Within r²SCAN, Ru_Nb in Hf2ZrNbN4 (Pmm2) (substitution level 1/4) is found to have a density of states within about 0.4 eV of the Fermi energy of 0.301 states/eV per atom.

Within r2SCAN+rVV10, a free-standing 2D crystal of Ca2HgI4 (R-3m) (1 layer thick) is found to have a CBM depth below vacuum of 2.75 eV.

CoGa2Al6 (P-62m) was studied in PBEsol, where its C33 equals 109.6 GPa, its C44 equals 44.99 GPa, its νH equals 0.274, its longitudinal wave velocity of the polycrystalline aggregate equals 5.976 km s⁻¹, its transverse wave speed cT in a polycrystalline solid equals 3.336 km s⁻¹ and its Debye temperature ΘD from the average sound velocity equals 442.8 K.

Within r2SCAN+SOC, neutral V_Cu (6-fold site) in Hf3Cu6Ga5 (C2/m) (28-site supercell, all Δμ = 0 relative to the elemental phases) (remark: doubtful: it includes the strain energy of another functional's geometry) is found to have a ΔEf of 0.91 eV.

Within PBEsol, neutral Cr_Ta in Ta2CrPd9 (P4/mmm) (24-site supercell) is found to have a density of states within about 0.4 eV of the Fermi energy of 0.574 states/eV per atom, a spin polarization ratio near the Fermi energy of 69.47 %, a net spin magnetic moment per cell of 10.02 μ_B and a maximum site-projected spin moment of 3.363 μ_B.

Within r2SCAN+D3(BJ), a neutral Se vacancy (site 2 of 3) in Hf4SSe3Te4 (Pm) (24-atom cell) is found to have a density of states within about 0.4 eV of the Fermi energy of 0.305 states/eV per atom.

In the lab, NbO2F (Pm-3m) shows a density of 4 g/cm³. Within HSE06, NbO2F (Imma) is found to have a cell length a of 5.607 angstrom, a cell parameter along the b axis of 7.613 angstrom, a c of 5.626 angstrom, a ρ of 3.980 g/cm3, an average nearest-neighbor distance of 1.940 angstrom and a mean separation ⟨d⟩ between niobium and its 6 closest neighbors of 1.963 angstrom.

Within LDA, Li3PO4 (I-42m) is found to have a C44 of 65.33 GPa, a νH of 0.276, a longitudinal wave velocity of the polycrystalline aggregate of 7.357 km s⁻¹, a transverse wave speed cT in a polycrystalline solid of 4.093 km s⁻¹ and a Debye temperature ΘD from the average sound velocity of 646.2 K.

Within WC, P substituting for As (site 3 of 4) in In2Ga2Al3As7 (Cm) (1 in 14) (remark: doubtful: it includes the strain energy of another functional's geometry) is found to have a substitution energy E_sub of -0.19 eV.

Within PBEsol, neutral V_Ge (site 7 of 7) in Sn5Ge7 (P3m1) (36-site supercell) is found to have a calculated HOMO-LUMO gap of 0.000 eV.

Experiment gives GdCrO3 (Pnma) an optical gap of 3.21 eV (from a Tauc plot for a direct gap, at an unstated temperature, by diffuse reflectance, on a powder). Within HISS, the (001) surface of GdCrO3 (Pnma) (10.5 Å film) (remark: not the ground state) is found to have a calculated energy gap of 4.36 eV.

In experiments on HfSe2 (P-3m1), the band gap is 1.13 eV (n-type). Within MS0, HfSe2 (Pca2_1) is found to have a calculated energy gap of 1.09 eV.

KFeMo2O8(10-10) surface (P-3m1) (thickness t = 9.8 Å) was studied in HSE12, where its calculated energy gap equals 2.68 eV.

Within HSE06+D3, a sheet of Hf2S3Se (Pm) (2 layers) is found to have an average nearest-neighbor distance of 2.548 angstrom, a thickness d from the bottommost to the topmost atom of 9.250 angstrom and a mean layer spacing of 6.182 angstrom.

Within LDA+U, InMnF3 (C2/m) (remark: not the ground state; doubtful) is found to have a hole effective mass mh* harmonically averaged over directions of 1.880 mₑ.

Within SevenNet-l3i5+D3(BJ) (machine-learned potential), a sheet of Li2HOCl (P4mm) (5 layers) is found to have an energy of cleavage of 1.36 J/m^2.

Ge_In (site 1 of 3) in IrIn6 (P4/mmm) (substitution level 1/24) was studied in r2SCAN+SOC (remark: doubtful: it includes the strain energy of another functional's geometry), where its substitution energy E_sub equals 0.29 eV.

HfWS4 (P2_1) was studied in PBEsol, where its shortest interatomic distance equals 2.391 angstrom.

Within LDA, Li2Ga22Ge3 (P1) (middle impurity pair) (remark: doubtful: it includes the strain energy of another functional's geometry) is found to have a pair interaction energy E_int (negative values indicate attraction) of -0.883 eV.

Within rVV10, W3ReSe8 (Imm2) is found to have a density of states within about 0.4 eV of the Fermi energy of 0.221 states/eV per atom.

Be substituting for Fe in L12 Fe3Ga (Pm-3m) (4.17% Be) was studied in r²SCAN, where its density of states within about 0.4 eV of the Fermi energy equals 0.430 states/eV per atom, its spin polarization ratio near the Fermi energy equals -37.13 %, its net spin magnetic moment per cell equals 54.42 μ_B and its maximum site-projected spin moment equals 2.545 μ_B.

A neutral Cu-on-Al antisite in Pt2Cu2Al (R-3m) (35-atom cell, from the pure elements) was studied in PBEsol, where its ΔEf equals -0.05 eV.

Within HSE06, Ta_Ti (site 2 of 2) in Ti4InC2P (P-6m2) (substitution level 1/16) is found to have a density of states within about 0.4 eV of the Fermi energy of 0.322 states/eV per atom.

Within r²SCAN, neutral V_Fe in Fe4PtNi3 (P4/mmm) (32-site supercell) is found to have an average displacement of first-nearest-neighbor atoms away from the defect site of -0.048 angstrom and a largest displacement magnitude among host-lattice atoms of 0.154 angstrom.

Within r2SCAN+rVV10, Pd_Co (next to 1 Fe, 4 Sb and 3 Sc) in ScFeCo2Sb2 (Pmn2_1) (substitution level 1/8) (remark: doubtful: it includes the strain energy of another functional's geometry) is found to have a substitution energy E_sub of -0.91 eV.

Within BEEF-vdW, NiPdIr4Si4 (C2/m) is found to have a density of states within about 0.4 eV of the Fermi energy of 0.463 states/eV per atom and a mixing energy relative to NiIr2Si2 and PdIr2Si2 in the P-3m1 structure of 7.316 meV atom⁻¹.

The (100) surface of Pd8AgZn2 (C2/m) (13.1 Å film) was studied in PBEsol, where its WF equals 4.78 eV.

Hf5Se4(110) surface (I4/m) (thickness t = 21.9 Å) was studied in HSE06, where its density of states within about 0.2 eV of the Fermi energy equals 0.368 states/eV per atom.

KScSe2(10-10) surface (P-3m1) (thickness t = 13.6 Å) was studied in PBEsol, where its E_vac − E_VBM equals 4.94 eV.

The (11-20) surface of Ti2CuAl4 (R3m) (7.0 Å film) was studied in r²SCAN, where its density of states within about 0.2 eV of the Fermi energy equals 0.721 states/eV per atom.

Within HSE06, Rb4IrO4 (I4/m) (remark: not the ground state) is found to have a maximum site-projected spin moment of 1.443 μ_B.

Within PBEsol, Pb5SSe2Te2 (I4mm) is found to have a lowest q = 0 optical phonon frequency ν_opt (minus sign if imaginary) of -51.61 cm^-1.